DFT results

HSE06 predicts that chalcopyrite BeCN2 (I-42d) has a calculated E$_g$^dir of 5.18 eV.
DD-r2SCANH with spin-orbit coupling gives SrSiF6 (Fm-3m) an offset of the lowest direct gap above the band gap computed with DD-r²SCANH of 0.00 eV.
r²SCAN predicts that LiLaTiO$_4$ (I$\bar{4}$, tetragonal) has a formation energy of -3.22 eV atom⁻¹.
HSE06 predicts that CaCo$_2$O$_4$ (P2$_1$/m, monoclinic) has a calculated energy gap of 4.10 eV.
the RPA on formation and cohesion (on PBEsol's orbitals) predicts that Sc$_2$TiIr$_5$B$_2$ (P4/mbm, tetragonal) (remark: from hcp Ti) has an E$_f$ (RPA) of -0.92 eV atom⁻¹.
r²SCAN predicts that NaGdCu$_2$F$_8$ (I422, tetragonal) has an average volume per atom of 12.5 Å^3/atom.
r²SCAN gives cubic YOF (F$\bar{4}$3m, cubic) a crystallographic density D$_x$ of 5.28 g/cm³ and a crystal binding energy relative to isolated atoms of 6.78 eV atom⁻¹. In the lab, YOF (rhombohedral, R-3m) shows a density of 5.23 g/cm³ (powder, X-ray density, X-ray diffraction).
r²SCAN predicts that VO$_2$ (Pbcn, orthorhombic) (spin polarisation off) has a crystallographic density D$_x$ of 4.82 g/cm³, a crystal binding energy relative to isolated atoms of 5.98 eV atom⁻¹ and a total DOS at the Fermi energy of 0.879 per eV per atom. In the lab, VO2 (P21/c) shows a cohesive energy of 5.96 eV per atom (heats of formation). In the lab, VO2 (monoclinic, P21/c) shows a density of 4.65 g/cm³ (X-ray density).
HSE06 predicts that AgBa$_2$ScO$_4$ (P4/mmm, tetragonal) has a calculated energy gap of 3.17 eV.
rev-vdW-DF2 predicts that ClI3Pd2 (#7) has a calculated energy gap of 0.61 eV.
rev-vdW-DF2 gives C$_3$S$_2$ (Cmce, orthorhombic) a formation energy of 0.65 eV atom⁻¹.
r²SCAN gives TlLa$_2$CuSe$_4$ (Cmcm, orthorhombic) a formation energy of -1.60 eV atom⁻¹.
HSE06 gives MgBe4CdAs4 (R-3m) a net magnetic moment μ of 0.00 μB/atom.
r²SCAN predicts that CaBe$_2$As$_2$ (P$\bar{3}$m1, trigonal) has a modulus of elasticity in shear of 55 GPa and a modulus of elasticity of 132 GPa.
GGA-PBE predicts that CsLuS$_2$ (R$\bar{3}$m, rhombohedral) has a formation energy of -1.80 eV atom⁻¹.
GGA-PBE gives BaPt (Cmcm, orthorhombic) an average volume per atom of 30.1 Å^3/atom. As measured, BaPt (P63/mmc) has a volume of 30.01 Å³/atom (293 K, diffraction).